{"compound": "K3RbBeAs2", "space_group": "R3m", "method": "WC", "remark": "doubtful: it includes the strain energy of another functional's geometry", "formation energy from the elements [eV per atom]": -0.39}
{"compound": "NaSe", "space_group": "P-62m, no. 189", "method": "TASK", "electronic density of states near the Fermi level (within about 0.4 eV) [states/eV per atom]": 0.356}
{"compound": "NiPbZr2", "space_group": "P21/m, no. 11", "method": "vdW-DF-C09", "electronic density of states near the Fermi level (within about 0.2 eV) [states/eV per atom]": 1.029}
{"compound": "Mg2KGaS4", "space_group": "I-42m", "method": "DFT-PBEsol", "volume per atom [A^3/atom]": 22.7}
{"compound": "BiIn4Sb3", "space_group": "I4mm, no. 107", "method": "HSE06+D3(BJ)", "remark": "without LO-TO splitting", "top zone-centre optical mode [1/cm]": 159}
{"compound": "MgMoN2", "space_group": "P63/mmc, no. 194", "system": "+4.5% biaxial strain in the (10-10) plane", "method": "r²SCAN+D3(BJ)", "remark": "without LO-TO splitting", "top zone-centre optical mode [1/cm]": 744}
{"compound": "CdSe3TeZn3", "space_group": "P3m1, no. 156", "method": "PET-MAD-S 1.6 (machine-learned potential)", "bulk modulus K [GPa]": 53}
{"compound": "Ag4CaS4Sr", "space_group": "C2/m, no. 12", "method": "DFT-HSE06", "lowest ω_opt(Γ) (< 0 if imaginary) [1/cm]": 43.70}
{"compound": "HfO3Zn", "space_group": "R3c, no. 161", "method": "SG4", "calculated energy gap [eV]": 3.52}
{"compound": "AuFSSr", "space_group": "P4/nmm, no. 129", "method": "PET-MAD-S 1.6 (machine-learned potential)", "remark": "without LO-TO splitting", "top zone-centre optical mode [1/cm]": 305}
{"compound": "CGeSi", "space_group": "Imm2, no. 44", "system": "+3% uniaxial strain along [100]", "method": "r²SCAN+rVV10", "electronic density of states near the Fermi level (within about 0.2 eV) [states/eV per atom]": 0.018, "E(ε) − E(0) [meV/atom]": 10.00, "uniaxial stress σ (positive in tension) [GPa]": 7.491}
{"compound": "Br4Rb2Se", "space_group": "I4/mmm, no. 139", "system": "+2% biaxial strain in the (110) plane, other dimensions held", "method": "SG4", "static εr": 7.6}
{"compound": "Bi2CaO6Sr", "space_group": "R3, no. 146", "system": "-2.25% biaxial strain in the (10-10) plane", "method": "PBEsol+D3(BJ)", "E(ε) − E(0) [meV/atom]": 6.694, "mean in-plane stress (negative in compression) [GPa]": -3.276}
{"compound": "hcp Cd", "space_group": "P63/mmc, no. 194", "system": "at 1.5 GPa", "experiment": "Cd (P63/mmc) at ambient pressure: volume = 21.59 Å³/atom (diffraction)", "method": "PET-OMat-S (machine-learned potential)", "remark": "doubtful: it relaxed to a cell whose proportions differ from the given one's by over 8%", "volume per atom [A^3/atom]": 21.9}
{"compound": "FeRbTe2", "space_group": "C2/c, no. 15", "method": "DFT-HSE06", "formation energy from the elements [eV per atom]": -0.68}
{"compound": "BaCu2Mg2", "space_group": "I4/mmm, no. 139", "system": "+1.5% uniaxial strain along [001]", "method": "DFT (LDA)", "electronic density of states near the Fermi level (within about 0.2 eV) [states/eV per atom]": 0.554, "uniaxial stress σ (positive in tension) [GPa]": 0.540}